## orthorhombic lanthanum indate in Pnma, uniaxial strain ∥ [100]: -2.25%
r2SCAN0 results
calculated VBM–CBM gap: 5.66 eV

## BeZn5SSe5 in Pm
B1WC results
calculated VBM–CBM gap: 2.60 eV

## ordered Mg$_{0.4}$Cd$_{0.6}$S in R$\bar{3}$m
SCAN0 results
calculated VBM–CBM gap: 3.05 eV

## iron dicarbide in Pnnm, at the lattice parameters of FeN$_{2}$
r²SCAN results
remark: doubtful: it relaxed to a cell whose proportions differ from the given one's by over 8%
calculated VBM–CBM gap: 0.00 eV

## V$_{2}$Au in C2/m, uniaxial strain ∥ [001]: -1.6%
HSE06 results
calculated VBM–CBM gap: 0.00 eV

## hafnium disulfide in Fd$\bar{3}$m
HLE16 results
calculated VBM–CBM gap: 1.12 eV
experiment: HfS2 (P-3m1): band gap 2.02 eV (300 K, transmittance and thermoreflectance)

## InAl$_{2}$AsSb$_{2}$ in P3m1
GW (G0W0 from r2SCAN) results
calculated VBM–CBM gap: 0.63 eV

## MgSc$_{2}$HfO$_{6}$ in R3
HSE06 results
calculated VBM–CBM gap: 6.39 eV

## RuAl2 in Fddd
HSE06 results
calculated VBM–CBM gap: 0.59 eV
experiment: band gap 0.3 eV (polycrystal, 95% dense, Arrhenius fit of resistivity above 500 K)

## TaPd$_{2}$Pt in P4/mmm, at the lattice parameters of VPd$_{2}$Pt
r²SCAN results
calculated VBM–CBM gap: 0.00 eV

## ordered Ge$_{0.5}$Si$_{0.5}$C in R3m
HSE06 results
calculated VBM–CBM gap: 2.26 eV

## In3Ga3P4Sb2 in P3m1, +3% shear strain between [11-20] and [1-100]
HISS+SOC results
calculated VBM–CBM gap: 0.00 eV

## Li$_{3}$RhO$_{4}$ in Cmmm, under biaxial strain of +2% in the (010) plane
TASK results
calculated VBM–CBM gap: 0.93 eV

## Sn$_{6}$S$_{2}$Se$_{3}$Te in P2/m
r2SCAN+rVV10 results
calculated VBM–CBM gap: 0.00 eV

## LuScN$_{2}$ in R3m
r²SCAN results
calculated VBM–CBM gap: 0.19 eV

## Si$_{5}$C$_{3}$SnGe in Cm
HSE06 results
calculated VBM–CBM gap: 0.00 eV